DFT results

formula & space group & system & method & remark & result & experimental value \\
\hline
Cd1 Mn5 S6 & C2/m & - & PBE & not the ground state & average nearest-neighbor distance at the 6-coordinate S site 2.602 Å & - \\
Cd1 Ge2 O7 Sn1 & C2 & under uniaxial strain of +2% in the [100] direction & PBEsol & - & atomic volume 13.0 Å^3/atom & - \\
ordered Sn₀.₅Ge₀.₂₅Si₀.₂₅O₂ & Cmmm & (010) in-plane biaxial strain of -1.5%, no out-of-plane cell relaxation & PBEsol & - & calculated smallest direct gap 1.822 eV & - \\
gamma′-Ni3Al & Pm-3m & - & LDA & - & atomic volume 10.5 Å^3/atom & - \\
Lu1 O8 Ta2 Y1 & P2 & under 3 GPa pressure & PBEsol & - & a 5.043 Å; b-axis length 5.322 Å; lattice parameter c 5.220 Å; volumetric mass density 8.989 g/cm3; mean NN distance 1.967 Å; shortest O–neighbor distance in the first coordination shell 1.870 Å & - \\
Hf1 O4 W1 & Cmmm & under biaxial strain of +2.4% in the (001) plane & LAK & - & D(E) averaged from about 0.2 eV below to about 0.2 eV above EF 0.680 states/eV per atom & - \\
Na₃As (sodium arsenide) & P6₃/mmc & - & PBEsol & - & a 5.043 Å; lattice parameter c 8.977 Å; volumetric mass density 2.417 g/cm3; mean NN distance 2.938 Å & a = 5.098, c = 9 Å (AsNa3 type (hP8)), density 2.328 g/cm³ (hexagonal) \\
Au2 Eu1 Sr1 & Pnma & - & PBE+U & - & total magnetic moment per atom 0.00 μB per atom & - \\
Fe1 Mn3 Ni1 Pd3 & Imm2 & under uniaxial strain of +1.5% in the [100] direction & AM05 & not the ground state & D(E) averaged from about 0.2 eV below to about 0.2 eV above EF 0.842 states/eV per atom; spin polarization near EF -63.86 %; maximum local spin moment 3.691 Bohr magnetons & - \\
Cr1 Na1 Te2 & R-3m & - & SevenNet-0 (machine-learned potential) & - & elastic stiffness c44 16.51 GPa; isotropic Poisson ratio (VRH) 0.291; polycrystalline longitudinal elastic wave velocity vl 3.274 km s⁻¹; polycrystalline shear wave velocity 1.777 km s⁻¹; Debye temperature ΘD from the average sound velocity 197.7 K & - \\
HfO₂ (hafnia) & P4₂/nmc & (001) in-plane biaxial strain of +1.5%, no out-of-plane cell relaxation & PET-OMAD-S (machine-learned potential) & - & strain energy Es 8.752 meV/atom; ⟨σ∥⟩ (tension positive) 8.432 GPa & - \\
As1 C1 Cs1 Lu1 Sc1 & P4₂mc & - & PET-OMat-S (machine-learned potential) & - & atomic volume 31.3 Å^3/atom & - \\
HfMoS4 & P-4m2 & - & PET-OMat-S (machine-learned potential) & - & enthalpy of formation -0.70 eV per atom & - \\
Fe2 Ge2 Mn1 Pt1 & P3m1 & - & MACE-MPA-0 (machine-learned potential) & - & compression modulus 65 GPa & - \\
ordered Hf₀.₂₅Zr₀.₇₅N & P4/mmm & - & LAK & - & calculated VBM–CBM gap 0.00 eV & - \\
WMoO6 & P4mm & -1% biaxial strain in the (001) plane & PET-MAD-S 1.6 (machine-learned potential) & - & atomic volume 14.0 Å^3/atom & - \\
C2 N4 Nb3 W3 & Cm & (001) in-plane biaxial strain of +2.25%, no out-of-plane cell relaxation & optB88-vdW & - & D(E) averaged from about 0.4 eV below to about 0.4 eV above EF 0.189 states/eV per atom & - \\
Ag1 Cl6 Cs1 In1 K1 & P4/nmm & - & LDA & - & calculated smallest direct gap 0.624 eV & - \\
GaAl2P2As & Imm2 & - & PBEsol & - & directionally averaged hole effective mass (harmonic mean) 0.261 m_0 & - \\
TeMoO6 & P4/mbm & - & CHGNet 0.3.0 (machine-learned potential) & without LO-TO splitting & highest optical phonon frequency at Γ 1099 cm⁻¹ & - \\
ordered In₀.₈Ga₀.₂P & R3m & - & HSE06 & - & calculated VBM–CBM gap 1.35 eV & In0.8Ga0.2P (alloy, F-43m): band gap 1.54 eV (single crystal, 300 K, direct, absorption) \\
ordered Sr₀.₅Ca₀.₅HfO₃ & P4/mmm & same cell size and shape as SrCaTi₂O₆ & PBEsol & - & calculated VBM–CBM gap 3.79 eV & - \\
Y2Mn2Se7 & Fd-3m & - & LDA & not the ground state; doubtful: it includes the strain energy of another functional's geometry & enthalpy of formation -1.01 eV per atom & - \\
ordered GeS₀.₅Se₀.₅ & R-3m & under 1 GPa pressure & r2SCAN & - & atomic volume 20.4 Å^3/atom & - \\
Nb1 O6 Pb1 Sr2 & P4/mmm & - & r2SCAN & - & calculated VBM–CBM gap 0.00 eV & - \\
sphalerite zinc(II) selenide & - & (001) in-plane biaxial strain of +3%, no out-of-plane cell relaxation & WC & - & calculated smallest direct gap 0.909 eV & unstrained ZnSe (cubic, F-43m): band gap 2.6 eV \\
Ge2 Sb1 Sc1 Se5 & P3m1 & - & LDA & - & calculated smallest direct gap 0.569 eV & - \\
C7 Si6 Zr1 & I-4m2 & - & GFN1-xTB (tight binding) & - & atomic volume 12.0 Å^3/atom & - \\
Al1 Ga2 Sb3 & I-4m2 & under biaxial strain of -2% in the (001) plane & HSE06@PBE & - & calculated smallest direct gap 1.212 eV & - \\
Pt2 Te6 V1 & C2/m & - & PBE+D3(BJ) & - & enthalpy of formation -0.31 eV per atom & - \\
Ni1 O2 Sr1 & Cmcm & moments aligned ferromagnetically & PBE & - & atomic volume 14.5 Å^3/atom & Ni1 O2 Sr1 (Cmcm): volume 14.34 Å³/atom (diffraction) \\
B3 N4 Sc1 & Imm2 & - & PBE+D3(BJ) & - & D(E) averaged from about 0.2 eV below to about 0.2 eV above EF 0.194 states/eV per atom & - \\